Within DFT-r2SCAN, In2STe2 in Imm2 is found to have a bulk modulus K of 20 GPa. The (105) surface of Ti3Nb2 in I4/mmm was studied in r²SCAN+rVV10, where its E_surf equals 2.05 J/m2. The (100) surface plane of AuGeTe in Pbcn was studied in r²SCAN+D4, where its E_surf equals 0.18 J/m2. Within DFT-HSE06, mercuric tungstate in C2/c is found to have a volume per atom of 14.0 Å3/atom. Experimentally, it has a volume of 13.47 Å³/atom (295 K, diffraction). Within DFT-r2SCAN, AlCo4Fe in P3m1 is found to have an E_form of -0.23 eV per atom. Within DFT-r2SCAN, cubic perovskite CsCdF3 in Pm-3m is found to have a ρ_calc of 5.60 g/cm3, an energy above the lowest-energy combination of other phases of -16 meV/atom and a cohesive energy of the solid of 3.61 eV per atom. When CsCdF3 (Pm-3m) is measured, the density is 5.639 g/cm³ (perovskite (cubic), 298 K, X-ray). Within r²SCAN+rVV10, BaO4Pb3 in P-62c is found to have a ρ_calc of 8.42 g/cm3, an energy above the lowest-energy combination of other phases of -13 meV/atom and a cohesive energy of the solid of 4.58 eV per atom. Within G₀W₀@r²SCAN, before the exciton, Ca4O5Zn in I4 is found to have a calculated G₀W₀ quasiparticle gap (excitonic effects neglected) of 5.47 eV. The (001) surface of RbYS4 in P4/nbm was studied in r²SCAN+rVV10, where its E_vac − E_VBM equals 0.92 eV. K2ThF6 in P-62m was studied in DFT-HSE06, where its calculated band gap equals 8.99 eV. Rh9Ti2W in R3m was studied in DFT-r2SCAN, where its modulus of rigidity (G) equals 140 GPa and its Young's modulus equals 359 GPa. YIrO5 in C2/c was studied in DFT-r2SCAN, where its total magnetic moment per atom equals 0.00 μB/atom. The (301) surface plane of Ni4Pt5 in I4/mmm was studied in DFT-r2SCAN, where its molecular H2O adsorption energy (DFT, r2SCAN) equals -0.69 eV. Within G₀W₀@r²SCAN, NiMnSc2O6 in P21/c (start: r²SCAN) is found to have an Eg (G0W0/r2SCAN) of 2.85 eV, a minimum spin-conserving direct band gap (r2SCAN+G0W0) of 3.03 eV, a CBM exchange splitting ΔEex (G₀W₀/r²SCAN) of 0.00 eV and a quasiparticle spin splitting of the VB edge in r²SCAN-based G_0W_0 of 0.19 eV. VOCl in Pmmn was studied in r²SCAN+U+rVV10, where its bulk modulus K equals 45 GPa. O6Sn2Ti in P-421m was studied in r²SCAN+rVV10, where its calculated band gap equals 2.55 eV. F12H12HfO4Pt in P-1 was studied in r²SCAN+rVV10, where its volume per atom equals 9.7 Å3/atom. boron nitride in F-43m was studied in DFT-HSE06, where its calculated smallest valence-to-conduction band separation at the same k-point equals 10.59 eV. In the lab, BN (hexagonal layered, P63/mmc) shows a smallest direct gap of 6.36 eV (film, 300 K, photocurrent excitation spectroscopy). Within DFT-r2SCAN, the neutral point defect Va_Ag in Ag2GeS2Se in Cmc21 is found to have a net magnetic moment of the vacancy supercell relative to the pristine supercell of 0.00 Bohr magnetons. Within DFT-r2SCAN, barium uranate(IV) in Pnma is found to have a ρ_calc of 8.15 g/cm3, an energy above the lowest-energy combination of other phases of -31 meV/atom and a cohesive energy of the solid of 6.62 eV per atom. Experiment gives BaUO3 (perovskite type) a density of 8.324 g/cm³ (X-ray cell volume). Within DFT-HSE06, Bi3SbTe6 in P21/m is found to have a calculated band gap of 0.91 eV. Within DFT-HSE06, Li2CdSiSe4 in I-4 is found to have a calculated band gap of 3.50 eV. CdS4Sc2 thiospinel was studied in the study of doping limits (r²SCAN, against HSE06's band edges), where its n-type doping limit below the conduction band minimum equals -0.62 eV and its p-type doping limit above the VBM equals 0.24 eV. GaNaP in C2/m was studied in r²SCAN+rVV10, where its volume per atom equals 21.1 Å3/atom. The (001) surface plane of stannite-type CZGeSe was studied in RPBE, where its hydrogen adsorption energy calculated with the RPBE functional equals 0.73 eV, its sulfur adsorption energy calculated with the RPBE functional equals 0.99 eV and its RPBE adsorption energy of H relative to that of S equals -0.25 eV. BiInO6Te in P-31c was studied in DFT-r2SCAN, where its lowest energy change on exchanging the positions of two dissimilar atoms equals 1.60 eV. Within DFT-r2SCAN, BSi2Ti6 in P-62m is found to have an E_form of -0.69 eV per atom. GaIrTi6 in Pm-3 was studied in DFT-PBEsol, where its volume per atom equals 15.4 Å3/atom. N5Ti6 in C2/m was studied in DFT-r2SCAN, where its modulus of rigidity (G) equals 147 GPa and its Young's modulus equals 371 GPa. CCl2Lu2 in R-3m was studied in r²SCAN+rVV10, where its ρ_calc equals 7.18 g/cm3, its energy above the lowest-energy combination of other phases equals -51 meV/atom and its cohesive energy of the solid equals 5.78 eV per atom. Within r²SCAN+rVV10, In2S2Te in I41md is found to have an E_form of -0.62 eV per atom. Within DFT-r2SCAN, BiNd3O6 in R-3 is found to have a volume per atom of 17.3 Å3/atom.